Computed values

compound & space group & functional & volume per atom [Å³/atom] & expt. \\
\hline
tetragonal Ni$_2$Si & P4/nmm & r2SCAN meta-GGA & 11 & Ni2Si (P63/mmc): volume = 10.51 Å³/atom (diffraction) \\